compound & symmetry & functional & result & observed \\
\hline
NdPt2 & Fd-3m & r2SCAN & unit cell dimension a 7.754 Å & a = 7.694 Å (C15 Cu2Mg type) \\
RuGa$_{2}$ & Fddd, #70 & SCAN & unit cell dimension a 4.698 Å; unit-cell parameter b 8.151 Å; cell parameter along the c axis 8.656 Å & a = 8.19, c = 8.712 Å (orthorhombic TiSi2 type, ceramic, powder XRD, on the paper's own axes) \\
A15 Zr$_{3}$Au & - & BEEF-vdW & unit cell dimension a 5.540 Å & a = 5.482 Å (A15) \\
orthorhombic ZnSiN2 & Pna21 & r2SCAN0 & unit cell dimension a 5.214 Å; unit-cell parameter b 6.237 Å; cell parameter along the c axis 4.994 Å & a = 5.246, b = 6.28, c = 5.022 Å (powder XRD, on the paper's own axes) \\
full-Heusler Pd$_{2}$TiSn & - & BEEF-vdW & unit cell dimension a 6.500 Å & a = 6.335 Å (cubic MnCu2Al-type full Heusler, 300 K, powder XRD) \\
USi3 & Pm-3m & LDA & unit cell dimension a 3.966 Å & a = 4.035 Å (Cu3Au type) \\
NaV2O4 & C2/c & AM05 & unit cell dimension a 12.066 Å; unit-cell parameter b 5.556 Å; cell parameter along the c axis 4.843 Å; ∠(a, c) 105.15 degrees & - \\
Nd$_{3}$Ga$_{3}$Ge$_{2}$O$_{10}$S$_{3}$ & P$\bar{6}$2c, #190 & optB88-vdW & unit cell dimension a 10.114 Å; cell parameter along the c axis 7.382 Å & a = 10.016, c = 7.337 Å (hexagonal, single crystal) \\
half-Heusler TiCoSn & - & rev-vdW-DF2 & unit cell dimension a 5.911 Å & a = 5.997 Å (C1_b half-Heusler, 298 K) \\
rock-salt ytterbium phosphide & - & r2SCAN & unit cell dimension a 5.606 Å & a = 5.554 Å (NaCl type) \\
monoclinic germanium phosphide & - & r2SCAN & unit cell dimension a 16.360 Å; unit-cell parameter b 3.635 Å; cell parameter along the c axis 9.626 Å; ∠(a, c) 106.66 degrees & a = 15.195, b = 3.634, c = 9.194 Å (single crystal, single-crystal X-ray diffraction, on the paper's own axes) \\
pyrochlore lanthanum hafnate & - & BLYP & unit cell dimension a 10.942 Å & a = 10.78 Å (pyrochlore) \\
Sc$_{5}$Pb$_{3}$ & P6$_{3}$/mcm, #193 & optB88-vdW & unit cell dimension a 8.515 Å; cell parameter along the c axis 6.164 Å & a = 8.467, c = 6.158 Å (diffraction) \\
cubic cesium lead chloride & - & vdW-DF-cx & unit cell dimension a 5.642 Å & a = 5.599 Å (cubic perovskite, above 47 C) \\
zinc-blende aluminum antimonide & - & optB86b-vdW & unit cell dimension a 6.188 Å & a = 6.136 Å (sphalerite, 298 K) \\
monoclinic nickel diphosphide & C2/c, #15 & HSE06 & unit cell dimension a 6.464 Å; unit-cell parameter b 5.570 Å; cell parameter along the c axis 5.597 Å; ∠(a, c) 119.14 degrees & a = 6.374, b = 5.616, c = 5.629 Å (single crystal, 100 K, single-crystal X-ray diffraction, on the paper's own axes) \\
orthorhombic neodymium gallate & - & B3LYP & unit cell dimension a 5.608 Å; unit-cell parameter b 7.786 Å; cell parameter along the c axis 5.466 Å & a = 5.498 Å (295 K, X-ray Bond method, on the paper's own axes) \\
tetragonal CsAuBr3 perovskite & I4/mmm & PBE+D3 & unit cell dimension a 7.740 Å; cell parameter along the c axis 11.393 Å & a = 7.787 Å (tetragonal distorted perovskite, single crystal, 298 K, single-crystal X-ray diffraction) \\
GdN & Fm-3m & optB86b-vdW & unit cell dimension a 4.957 Å & a = 4.99 Å (NaCl type) \\
γ'-Bi$_{2}$MoO$_{6}$ & - & r2SCAN+D4 & unit cell dimension a 17.268 Å; unit-cell parameter b 22.509 Å; cell parameter along the c axis 5.574 Å; ∠(a, c) 90.54 degrees & - \\
CsCuS$_{6}$ & P$\bar{1}$, #2 & LAK & unit cell dimension a 7.370 Å; unit-cell parameter b 10.773 Å; cell parameter along the c axis 11.344 Å; unit-cell parameter α 74.26 degrees; ∠(a, c) 84.96 degrees; γ 78.03 degrees & - \\
Sr$_{2}$SnSe$_{5}$ & P2$_{1}$2$_{1}$2, #18 & HSE06 & unit cell dimension a 12.129 Å; unit-cell parameter b 16.726 Å; cell parameter along the c axis 8.733 Å & a = 12.057, b = 16.583, c = 8.639 Å (293 K, diffraction, on the paper's own axes) \\
lithium nitrate & R$\bar{3}$c, #167 & revPBE+D3 & unit cell dimension a 4.729 Å; cell parameter along the c axis 15.214 Å & a = 4.692, c = 15.22 Å \\
thenardite (Na2SO4) & Fddd & revPBE & unit cell dimension a 6.050 Å; unit-cell parameter b 10.195 Å; cell parameter along the c axis 12.704 Å & a = 5.868, b = 9.829, c = 12.302 Å (diffraction, on the paper's own axes) \\